compound	symmetry	system	theory	remark	result	experimental value
SSeSn	P21/m	-	PBE+D3(BJ)	-	calculated smallest direct gap 0.780 eV	-
Al2GaIn2N8Y3	Cm	-	GGA-PBEsol	-	highest zone-centre vibration of the computed cell 638.9 cm⁻¹	-
MoSi6W2	C222	neutral Mo antisite on the Si site (next to 3 Mo, 5 Si and 2 W), 36 atoms per supercell	GGA-PBEsol	-	mean outward shift of the defect site's first shell of neighbours 0.019 Å; largest shift of a host atom 0.072 Å	-
CaHgOS	P63mc	+1.6% biaxial strain in the (0001) plane, indexed on the ordered cell	GGA-PBEsol	-	calculated widest gap near the Fermi level 0.772 eV; calculated gap between filled and empty levels 0.772 eV	-
R8 Si	R-3	(10-10) slab, 8.9 Å film with H-terminated surfaces	GGA-PBE	-	surface energy relative to the bulk and H2 molecules 0.100 J/m²	-
HfTiO4	C2/m	(100) surface, 18.3 Å film	PBE+U	-	electron affinity 2.95 eV	-
B2NP	R3m	(11-20) slab, film thickness 7.2 Å	PET-MAD-S 1.6 (machine-learned potential)	-	surface energy 0.61 J/m²	-
Bi2CaZr	R-3m	(11-20) slab, film thickness 6.5 Å	GGA-PBE	-	surface energy 0.76 J/m²	-
PtFeCo6	Fm-3m	-	GGA-PBEsol	-	density of states within about 0.4 eV of the Fermi level 1.125 states/eV per atom; spin polarisation near the Fermi level -54.26 %; largest spin moment on one atom 2.723 μB	-
Mn2NiPt	Pmmm	-	LDA	doubtful	calculated band gap 0.00 eV	-
PtSe2Te2Zr	-	substitutional Bi impurity at the Te site (next to 2 Pt and 1 Zr) in a sheet, 25% Bi doping	r²SCAN	-	density of states within about 0.4 eV of the Fermi level 0.261 states/eV per atom	-
3R-S2W	R3m	2D slab, 3L	PBE+D3(BJ)	doubtful	ionization potential 5.00 eV	S2W (R3m): ionisation energy 5.74 eV (film, 1 layer)